{"formula": "RuCo3Si4", "sg": "R3", "case": "-1% biaxial strain in the (0001) plane", "xc": "r2SCAN+rVV10", "theoretical energy band gap [eV]": 0.00}
{"formula": "ordered Mg0.25Zn0.75O", "sg": "P4/mmm, no. 123", "experimental value": "Mg0.25Zn0.75O (alloy, P63mc): band gap 3.83 eV (film, optical absorption)", "xc": "GGA-PBEsol", "theoretical energy band gap [eV]": 1.25}
{"formula": "CGeSi2", "sg": "P3m1, no. 156", "xc": "GGA-PBEsol", "average volume per atom [Å^3/atom]": 15.1}
{"formula": "Ag3Co3Sn2", "sg": "Pm, no. 6", "xc": "PET-OMat-S (machine-learned potential)", "average volume per atom [Å^3/atom]": 16.2}